Computed values

SCAN+rVV10 predicts that the (10-11) surface of InAu3Sn3 in R-3 (13.1 Å film) has a density of states within about 0.2 eV of the Fermi energy of 0.409 states/eV per atom.
HISS predicts that a (001) thin film of RhAsTe (approximately 12 Å thick) has a calculated band gap of 0.76 eV.
LDA predicts that the (111) facet of vacancy-ordered double perovskite cesium tellurium bromide in Fm-3m (6.3 Å thick film) has a VBM depth below vacuum of 6.34 eV.
HSE gives the (110) facet of Mn<sub>4</sub>Co<sub>3</sub>Ni in P4/mmm (6.0 Å thick film) a calculated band gap of 0.00 eV.
Experiment gives Co (Fm-3m) a volume of 11.13 Å³/atom (diffraction). r²SCAN predicts that fcc cobalt has a volume per atom of 10.8 Å³ per atom.
GGA-PBEsol gives the (010) facet of Y<sub>2</sub>Fe<sub>2</sub>CSn<sub>2</sub> in C2/m (10.1 Å thick film) a work function φ of 4.22 eV.
r²SCAN gives the (010) facet of CdZnS<sub>2</sub> in Pna2<sub>1</sub> (11.9 Å thick film) a VBM depth below vacuum of 6.36 eV.
HSE predicts that the (100) facet of VCu<sub>3</sub>O<sub>6</sub> in Cmc2<sub>1</sub> (7.9 Å thick film) has a VBM depth below vacuum of 8.02 eV.
r²SCAN predicts that Ti8C6SbAs in P2/m has a crystal density of 5.531 g/cm^3, an average nearest-neighbor distance ⟨d<sub>NN</sub>⟩ of 2.202 Å, an a-axis lattice constant of 5.430 Å, a lattice parameter b of 3.143 Å, a c of 11.60 Å and a conventional-cell β of 98.82 deg.
HSE predicts that Bi substituting for Te (next to 1 Cd and 3 Zn) in CdZn2Te3 in Cmc21 (1 in 18) has a calculated largest gap near E<sub>F</sub> of 1.325 eV, a calculated gap between the highest occupied and lowest unoccupied levels of 0.000 eV and a largest on-site spin moment of 0.197 Bohr magnetons.
HSE predicts that As substituting for Te (site 1 of 3) in Cd<sub>4</sub>Hg<sub>4</sub>S<sub>5</sub>Te<sub>3</sub> in Pm (substitution level 1/6) (remark: doubtful) has a total spin magnetic moment of the cell of 0.000 Bohr magnetons and a largest on-site spin moment of 0.001 Bohr magnetons.
In experiments on undoped Ga0.25Al0.75As (alloy, F-43m), the band gap is 2.0 eV (300 K, indirect, Schottky barrier photoresponse). GGA-PBEsol gives Ge substituting for Ga (site 1 of 2) in GaAl<sub>3</sub>As<sub>4</sub> in Cm (substitution level 1/4) (remark: doubtful) a calculated largest gap near E<sub>F</sub> of 0.539 eV.